{"compound": "Ba3Be3As2PH3", "space_group": "R3", "system": "+2.4% biaxial strain in the (10-10) plane", "method": "LC-ωPBE", "theoretical direct band gap [eV]": 6.988}
{"compound": "Rb4F3Br", "space_group": "Pmmm", "method": "vdW-DF-cx", "theoretical direct band gap [eV]": 4.700}
{"compound": "Cs2O", "space_group": "R-3m", "system": "on the lattice of Rb2O", "method": "HISS+SOC", "remark": "doubtful: it relaxed to a cell whose proportions differ from the given one's by over 8%", "theoretical direct band gap [eV]": 3.739}
{"compound": "gallium vanadate", "space_group": "Cmcm", "system": "in the AlVO4 lattice", "method": "HSE06", "theoretical direct band gap [eV]": 4.991}
{"compound": "LiCoC4O4", "space_group": "P-43m", "system": "pressurized to 2 GPa", "method": "DD-RSH-CAM", "theoretical direct band gap [eV]": 7.493}
{"compound": "RhC6N6H3", "space_group": "P-31m", "system": "-2.4% biaxial strain in the (0001) plane", "method": "rVV10", "theoretical direct band gap [eV]": 5.112}
{"compound": "HfTiSnS6", "space_group": "Cm", "method": "HSE06+D3(BJ)", "theoretical direct band gap [eV]": 1.646}
{"compound": "Al7NP6", "space_group": "I-4m2", "method": "HSE06", "theoretical direct band gap [eV]": 2.215}
{"compound": "C6H14N8NiO2", "space_group": "P21/c", "method": "HSE06", "theoretical direct band gap [eV]": 3.090}
{"compound": "HfSn2S6", "space_group": "P-31m", "method": "GW (G₀W₀@r²SCAN)", "theoretical direct band gap [eV]": 1.969}
{"compound": "Sr2ZrO2S2", "space_group": "I4/mmm", "method": "PBEsol", "theoretical direct band gap [eV]": 2.305}
{"compound": "ZnInPTe", "space_group": "R3m", "method": "HSE06", "theoretical direct band gap [eV]": 1.288, "reciprocal of the direction-averaged inverse hole effective mass [m_e]": 0.216}
{"compound": "Ca8BiAsTe4Br2", "space_group": "C222", "method": "HSE06", "theoretical direct band gap [eV]": 1.448, "reciprocal of the direction-averaged inverse hole effective mass [m_e]": 0.377}
{"compound": "Cd3MgZn2Se5Te", "space_group": "Cm", "system": "+1.5% [100]/[010] shear strain", "method": "HSE06", "theoretical direct band gap [eV]": 1.858, "E_strained − E_unstrained [meV atom⁻¹]": 0.275, "shear component of the stress tensor [GPa]": 0.213}
{"compound": "Cd6S2Se3Te", "space_group": "Pm", "system": "ε_[001] = -1.6%, uniaxial", "method": "PBEsol+D3", "theoretical direct band gap [eV]": 0.445}
{"compound": "CI3F", "space_group": "Pnma", "system": "pressurized to 3 GPa", "method": "r²SCAN+D3(BJ)", "theoretical direct band gap [eV]": 1.894}
{"compound": "SnSb6Te10", "space_group": "R-3m", "method": "rVV10", "remark": "doubtful: the gap is so narrow that the bands may be crossed or inverted", "theoretical direct band gap [eV]": 0.023}
{"compound": "magnesium orthosilicate", "space_group": "P-3m1", "system": "ε_[1-100] = -2.25%, uniaxial", "method": "HSE06", "theoretical direct band gap [eV]": 6.693, "median of the energy distribution of optical transitions [eV]": 14.42, "measured": "unstrained Mg2SiO4 (forsterite, Pnma): band gap = 8.7 eV (300 K, normal-incidence specular reflectance)"}
{"compound": "silicon carbide", "space_group": "I-4", "method": "HSE06", "theoretical direct band gap [eV]": 2.133, "reciprocal of the direction-averaged inverse hole effective mass [m_e]": 0.483, "measured": "SiC (3C, F-43m): smallest direct gap = 6.0 eV (298 K); SiC (alpha, wurtzite, P63mc): hole mass = 1 m_e (300 K)"}
{"compound": "K2NaGeOF5", "space_group": "I4mm", "system": "ε_biax = +2.25% in the (110) plane", "method": "HSEsol", "theoretical direct band gap [eV]": 5.197}
{"compound": "Mg2ZnHg3O6", "space_group": "C2/m", "method": "evGW0@PBEsol", "theoretical direct band gap [eV]": 3.227}
{"compound": "Li6PO5I", "space_group": "F-43m", "system": "ε_biax = +2% in the (001) plane", "method": "HSE06", "theoretical direct band gap [eV]": 6.808, "E_strained − E_unstrained [meV atom⁻¹]": 2.974, "mean in-plane stress (negative in compression) [GPa]": 2.302}
{"compound": "BaSeCl", "space_group": "Immm", "method": "PBEsol", "theoretical direct band gap [eV]": 1.466}
{"compound": "Mg2Zn3S3Te2", "space_group": "R3m", "method": "HSE06", "theoretical direct band gap [eV]": 1.561}
{"compound": "Be2CuInTe4", "space_group": "I-42m", "method": "DD-r²SCANH", "theoretical direct band gap [eV]": 2.141}
{"compound": "KNbI5Cl", "space_group": "P1", "method": "M05-2X", "theoretical direct band gap [eV]": 3.829}
{"compound": "C8H9FN2O3", "space_group": "P-1", "method": "r²SCAN+D3(BJ)", "theoretical direct band gap [eV]": 3.385}
{"compound": "AlB5N6", "space_group": "P3m1", "method": "PBEsol", "theoretical direct band gap [eV]": 4.338}
{"compound": "C2H6S2", "space_group": "P212121", "method": "HSE06+D3(BJ)", "theoretical direct band gap [eV]": 5.419, "reciprocal of the direction-averaged inverse hole effective mass [m_e]": 3.661}
{"compound": "SrCa2Al4O9", "space_group": "R32", "method": "GW (G₀W₀@PBE)", "theoretical direct band gap [eV]": 5.109}
{"compound": "aluminum nitride", "space_group": "Fm-3m", "system": "ε_[001] = -0.75%, uniaxial", "method": "HSE06", "theoretical direct band gap [eV]": 7.388, "reciprocal of the direction-averaged inverse hole effective mass [m_e]": 0.593, "E_strained − E_unstrained [meV atom⁻¹]": 0.584, "uniaxial stress (tension positive) [GPa]": -2.933, "measured": "AlN (F-43m): smallest direct gap = 5.93 eV (film, spectroscopic ellipsometry)"}
{"compound": "alpha-krypton difluoride", "system": "pressurized to 1 GPa", "method": "r²SCAN+D3(BJ)", "theoretical direct band gap [eV]": 3.480}